First-principles data

Crystal & Space group & System & Method & Remark & Result & measured \\
\hline
RuAl2 & Fddd & Te substituting for Ru, 1 in 8 & PBE0 & - & calculated widest gap in the density of states around E_F 1.002 eV; calculated energy gap between occupied and unoccupied states 1.002 eV & undoped RuAl2 (Fddd): band gap 0.3 eV (polycrystal, 95% dense, Arrhenius fit of resistivity above 500 K) \\
AgCu & R-3m, rhombohedral & (11-20) surface, 8.3 Å film & DFT (PBEsol) & doubtful & DOS near E_F (about ±0.2 eV) 0.322 states/eV per atom & - \\
TaNb2Mo3 & Cmmm, orthorhombic & Hf_Mo (next to 4 Mo and 4 Nb), 1 in 12 & BEEF-vdW & - & DOS near E_F (about ±0.4 eV) 0.871 states/eV per atom & - \\
Pd7SnP2 & Fmmm & (110) surface, 5.9 Å film & hybrid DFT (HSE06) & doubtful: it includes the strain energy of another functional's geometry & surface energy per unit area 1.1 J/m2 & - \\
Mg2Cd2ZnTe5 & Cm, monoclinic & Sb_Te (site 1 of 5), 1 in 15 & DFT (PBEsol) & - & substitution energy 2.1 eV & - \\
Hf2TiC2 & C2/m & (001) surface, 11.7 Å film & hybrid DFT (HSE06) & doubtful: it includes the strain energy of another functional's geometry & surface energy per unit area 2.2 J/m2 & - \\
OsSbTe & P21/c, monoclinic & - & DFT-LDA & - & calculated band gap 0.8 eV & - \\
La2Cu2O5 & C2/m, monoclinic & - & OFR2 & - & calculated band gap 0.0 eV & - \\
Hf3ZrTaS6Se4 & Cm, monoclinic & - & rev-vdW-DF2 & - & cell volume per atom 23 A^3/atom & - \\
tetragonal perovskite SrRuO3 & I4/mcm, tetragonal & Si_O (6-fold site), 1 in 24 & DFT (PBEsol) & - & substitution energy 5.9 eV & - \\
Sc5In3N8 & P2/m, monoclinic & V_In^0 (site 2 of 2), 32-atom cell, from the pure elements & DFT (PBEsol) & - & defect formation energy 4.8 eV & - \\
Cd2Hg2SSe3 & P3m1, trigonal & (11-20) surface, 6.4 Å film & DFT (r2SCAN) & - & surface energy per unit area 0.3 J/m2 & - \\
MoReS4 & Cm, monoclinic & free-standing 2D crystal, 2 layers & r²SCAN+D3(BJ) & doubtful & E_vac − E_CBM 4.5 eV & - \\
Fe2Pt4Ni5 & C2/m, monoclinic & V_Pt^0 (next to 1 Fe, 7 Ni and 4 Pt), 33-atom cell & DFT (PBEsol) & - & DOS near E_F (about ±0.4 eV) 1.104 states/eV per atom; near-E_F spin polarization -38.29 %; net spin magnetisation per cell 30.51 Bohr magnetons; largest atomic spin magnetic moment 3.024 Bohr magnetons & - \\
TiMo3 & Cmmm, orthorhombic & (0 1 0) surface, 4.5 Å film & WC & - & work function Φ 4.6 eV & - \\
zinc-blende AlP & F-43m, cubic & W_Al, 1 in 27 & DFT-LDA & doubtful: the moment doesn't fit the electron count, so bands are partly filled on this k-mesh & net spin magnetisation per cell 1.743 Bohr magnetons; largest atomic spin magnetic moment 1.024 Bohr magnetons & - \\